Computed values

Compound	Symmetry	System	measured	Theory	Remark	Result
W2Ti2SeSTe6	Pm	+0.75% biaxial strain in the (001) plane	-	rev-vdW-DF2	-	lattice parameter a 6.157 Å; cell parameter along the b axis 3.545 Å; lattice parameter c 13.80 Å; theoretical density 7.392 g/cm3; mean nearest-neighbour distance 2.619 Å; shortest center-to-vertex distance in the Te coordination polyhedron 2.737 Å
NaCl-type lithium iodide	-	at 4 GPa	LiI (Fm-3m) at ambient pressure: band gap = 6.4 eV	B3LYP	-	computed E<sub>g</sub>^dir 6.475 eV
rhombohedral ordered ZnSe<sub>0.5</sub>Te<sub>0.5</sub>	#166	-	-	MS2	-	electronic density of states near the Fermi level (within about 0.2 eV) 0.279 states/eV per atom; avg. Fermi velocity v<sub>F</sub> 6.677 10⁵ m/s
hexagonal MoSeTe	#186	+1.6% biaxial strain in the (0001) plane	-	PBE+D3(BJ)	-	lattice strain perpendicular to the (0001) planes -0.679 %
HfZrO4	Pc	-	-	DFT-PBEsol	-	computed band gap 3.67 eV
CuInSe2	P63/mmc	-	-	DFT-PBE	-	lowest zone-centre optic mode frequency (negative when imaginary) 10.61 cm-1
orthorhombic Hf<sub>2</sub>WVO<sub>8</sub>	#65	+2% biaxial strain in the (100) plane	-	DFT-r2SCAN	-	electronic density of states near the Fermi level (within about 0.4 eV) 0.319 states/eV per atom; near-E<sub>F</sub> spin polarization 68.24 %; largest on-site spin moment 1.983 μ_B; strain energy E<sub>s</sub> 14.46 meV atom⁻¹; average in-plane stress (tensile positive) 9.373 GPa
cubic thallium manganese fluoride (TlMnF<sub>3</sub>)	#221	+0.75% uniaxial strain along [001]	-	DFT (LDA)	doubtful	conduction-band effective mass 0.47 mₑ